DFT results

crystal	symmetry	case	method	V/N [Å³ per atom]	measured
PtCu	P-6m2	-	DFT (PBE)	14.1	-
InGaAlP3	P3m1	-	PET-OMat-S (machine-learned potential)	22.7	-
Sn4C3Ge	P3m1	-0.75% biaxial strain in the (11-20) plane	PET-MAD-S 1.6 (machine-learned potential)	18.4	-
antimony	I4_1/amd	-	WC	28.1	Sb (R-3m): volume = 30.21 Å³/atom (299 K, diffraction)
WMo2	C2/m	+2% biaxial strain in the (001) plane	DFT (PBEsol)	15.8	-
Sn3GeSi2N8	Pm	-2.4% biaxial strain in the (001) plane	MACE-MPA-0 (machine-learned potential)	13.4	-
hcp copper	-	-2.4% biaxial strain in the (11-20) plane	DFT (PBEsol)	11.1	unstrained Cu (Fm-3m): volume = 11.50 Å³/atom (diffraction)
rhombohedral Th2Co17	-	-	CHGNet 0.3.0 (machine-learned potential)	12.9	-
TaNbN2	P3m1	-	MACE-MPA-0 (machine-learned potential)	12.8	-
LiNb2AgO6	R32	-1% uniaxial strain along [0001]	DFT (PBEsol)	11.3	-
manganese metal	Fm-3m	-	PET-OMAD-S (machine-learned potential)	10.4	Mn (I-43m): volume = 12.21 Å³/atom (298 K, diffraction)
Hf2ZrVSi4	Pmm2	-	PET-MAD-S 1.6 (machine-learned potential)	16.7	-
Zr4WC5	R-3m	-	DFT (r2SCAN)	12.4	-
Cr4AlSnC2	P-6m2	-	DFT (PBEsol)	11.6	-
SnGeSSe	Pm	-2% biaxial strain in the (001) plane	rev-vdW-DF2	23.5	-
Zn3SSe2	I-4m2	-	DFT (PBE)	22.6	-